DFT results

AlB3N4 (space group Imm2); PET-MAD-S 1.6+D3(BJ) (machine-learned potential); volume 11 A^3/atom
hcp palladium (space group P6_3/mmc); GFN1-xTB (tight binding); volume 16 A^3/atom; vs measured: Pd (Fm-3m): volume = 14.71 Å³/atom (diffraction)
Mg2CaSb2 (space group P-3m1), uniaxially strained by -1.2% along [1-100]; MACE-MPA-0+D3(BJ) (machine-learned potential); volume 27 A^3/atom; vs measured: unstrained Mg2CaSb2 (P-3m1): volume = 28.51 Å³/atom (diffraction)
ordered Sn0.5Si2.5C (space group Cm), biaxial ε_∥ = +3%, (001) plane; GFN1-xTB (tight binding); volume 18 A^3/atom
FeVO4 (space group Immm); GGA-PBE; volume 9 A^3/atom; vs measured: FeVO4 (Cmcm): volume = 11.86 Å³/atom (diffraction)
TaAu3S2Te2 (space group Cmm2), biaxial ε_∥ = -0.8%, (010) plane; SCAN; volume 27 A^3/atom
In3GaAlP5 (space group R3m); DFT-LDA; volume 23 A^3/atom
Ni3LaSi2 (space group Imma); GGA-PBE; volume 15 A^3/atom
ZrAl2ZnN4 (space group Pm); GGA-PBEsol; volume 12 A^3/atom
Al3Ru (space group P-6m2); GGA-PBEsol; volume 15 A^3/atom
PtNi3Al4 (space group R3), at 3 GPa; CHGNet 0.3.0 (machine-learned potential); volume 13 A^3/atom
TiPbCSn (space group P3m1); GGA-PBE; volume 22 A^3/atom
Bi3SbS3Te3 (space group R3m); DFT-LDA; volume 28 A^3/atom
Ti2NiCoO6 (space group R3), uniaxially strained by +2.4% along [0001]; r2SCAN meta-GGA (remark: not the ground state); volume 10 A^3/atom
SnZnO2 (space group Cm); SevenNet-0+D3(BJ) (machine-learned potential); volume 16 A^3/atom
SnGe6Pb (space group Pm); MACE-MPA-0 (machine-learned potential); volume 27 A^3/atom
beta-silicon nitride, uniaxially strained by +1% along [0001]; GGA-PBEsol; volume 11 A^3/atom; vs measured: unstrained Si3N4 (P63/m): volume = 10.39 Å³/atom (200 K, diffraction)
pyrargyrite Ag3SbS3 (space group R3c), -2.4% biaxial strain in the (0001) plane; DFT-LDA; volume 20 A^3/atom; vs measured: unstrained Ag3SbS3 (R3c): volume = 21.94 Å³/atom (diffraction)
GaAlSc2N4 (space group Cm); PET-OMat-S (machine-learned potential); volume 10 A^3/atom
GaCd3N (space group Pm-3m); RPBE; volume 20 A^3/atom
WNbTa2O8 (space group C2/m), biaxial ε_∥ = -2.4%, (001) plane; PET-OMat-S (machine-learned potential); volume 12 A^3/atom
zinc-blende aluminum arsenide, uniaxially strained by -1% along [111]; GGA-PBE; volume 23 A^3/atom; vs measured: unstrained AlAs (F-43m): volume = 22.67 Å³/atom (diffraction)
Ru11MnC4 (space group Amm2); GGA-PBE; volume 12 A^3/atom
MoSiC2 (space group P6_3mc); GGA-PBE; volume 12 A^3/atom